DFT results

Within DFT-PBEsol, fct PtCo is found to have a density of states within about 0.4 eV of the Fermi level of 1.170 states/eV per atom, a spin polarisation near the Fermi level of -53.51 % and a largest spin moment on one atom of 1.845 μB. Experimentally, it has an ordered moment of 1.7 μB (for Co, on a powder).

Within DFT-r2SCAN, a Ba_La center (4-fold site) in La₃O₄At [P4/mmm] (1/12 substitution) is found to have a lattice constant a of 4.184 Å, a lattice constant c of 9.958 Å, a mean distance from the doped site to its 4 nearest neighbours of 2.558 Å and a change in volume per atom of 1.594 %.

A Na_Gd center in hexagonal Gd₂O₃ (8.33% Na-doped) was studied in DFT-r2SCAN, where its net spin moment of the cell equals 75 μB and its largest spin moment on one atom equals 6.901 μB.

Within DFT-HSE06, Ag₂S [P2₁2₁2₁] (remark: doubtful: it includes the strain energy of another functional's geometry) is found to have a formation energy of -0.09 eV/atom. When Ag2S (α) is measured, the formation enthalpy is -32.6 kJ/mol, or -0.113 eV/atom (298.15 K).

A Sb_Ir center in CsCl-type AlIr (1/16 substitution) was studied in r²SCAN+rVV10, where its density of states within about 0.4 eV of the Fermi level equals 0.330 states/eV per atom.

Within r²SCAN+D3(BJ)-ATM, Mo₄Ge₃Si₅ [P4mm] is found to have a density of states within about 0.4 eV of the Fermi level of 0.125 states/eV per atom.

Within DFT-r2SCAN, the (100) surface of Ba2Sr6Ca [C2/m] (18.7 Å film) is found to have a work function of 2.46 eV.

A v_La[0] center (next to 1 As, 2 Ge and 3 S) in La₄GeAsS₂ [P2/m] (32-atom simulation cell) was studied in DFT-r2SCAN, where its mean outward shift of the defect site's first shell of neighbours equals 0.097 Å and its largest shift of a host atom equals 0.150 Å.

Within DFT-HSE06, CdO [Pm3̄n] is found to have a volume of 20.3 Å³/atom. Measurements on CdO (Fm-3m) find a volume of 12.94 Å³/atom (diffraction).

The (100) surface of Na2CN2 [C2/m] (9.5 Å film) was studied in DFT (LDA), where its calculated smallest direct gap equals 2.495 eV.

Within DFT-PBEsol, TiMnFePt [F-43m] is found to have a lattice constant a of 5.987 Å, a density of 10.95 g/cm³, a mean distance to the nearest neighbour of 2.593 Å and a shortest distance between two atoms of 2.593 Å.

Within r²SCAN+D3(BJ)-ATM, a Sn_Mg center in Ga₂TiMg [P4/mmm] (1/8 substitution) is found to have a density of states within about 0.4 eV of the Fermi level of 0.424 states/eV per atom.

A v_Bi[0] center in BiTi₃ [C2] (32-atom simulation cell) was studied in DFT-r2SCAN, where its mean outward shift of the defect site's first shell of neighbours equals -0.427 Å and its largest shift of a host atom equals 1.354 Å.

A Pb_Cu center in Cu₂AgPS₄ [Pmn2₁] (1/8 substitution) was studied in optB86b-vdW, where its net spin moment of the cell equals 0.997 μB and its largest spin moment on one atom equals 0.181 μB.

Within DFT-PBEsol, a Ge_Ga center in NbGaO₄ [I4̄] (1/4 substitution) is found to have a lattice constant a of 5.984 Å, a lattice constant c of 8.480 Å, a mean distance from the doped site to its 4 nearest neighbours of 1.877 Å and a change in volume per atom of 1.379 %.

The (001) surface of NbVSi [Pnma] (3.9 Å film) was studied in DFT-PBEsol, where its surface energy equals 2.97 J/m2.

Within DFT (LDA), Pb₄S₂SeTe [R3̄m] is found to have a calculated widest gap near the Fermi level of 0.365 eV and a calculated gap between filled and empty levels of 0.365 eV.

Within r²SCAN+D3(BJ), Ga₂InScO₆ [Imm2] (remark: doubtful) is found to have a hole mass (harmonic mean over directions) of 3.319 m_e.

Within optB86b-vdW, a (11-20) film of MgZnIn (about 9 Å thick, with Tl for the outermost In) is found to have a work function of 4.14 eV.

Within r²SCAN+D3(BJ)-ATM, YSeF [P4/nmm] is found to have a formation energy of -3.24 eV/atom.

Within rev-vdW-DF2, a S_Se center (site 1 of 2) in Pd₃Se₄ [R3̄m] (1/16 substitution) is found to have a density of states within about 0.4 eV of the Fermi level of 0.399 states/eV per atom.

Al2Ge2O7 [P21/c] was studied in MACE-MPA-0 (machine-learned potential), where its shear modulus (Hill average) equals 61.92 GPa, its Young's modulus (Hill average) equals 157.0 GPa, its Poisson's ratio (Hill average) equals 0.268, its longitudinal speed of sound in a polycrystal equals 6.991 km/s, its transverse speed of sound in a polycrystal equals 3.937 km/s and its elastic Debye temperature equals 573.4 K.

InTlYRbI₆ [R3] was studied in PET-MAD-S 1.6 (machine-learned potential), where its shear modulus (Hill average) equals 1.71 GPa, its Young's modulus (Hill average) equals 4.86 GPa, its elastic constant C11 equals 13.42 GPa, its elastic constant C12 equals 11.95 GPa, its elastic constant C13 equals 8.58 GPa and its elastic constant C33 equals 9.98 GPa.

A v_Fr[0] center in PtFr₂Te₂ [Immm] (supercell size: 35 atoms, reference: pure elements) was studied in DFT-PBEsol, where its formation energy equals 1.83 eV.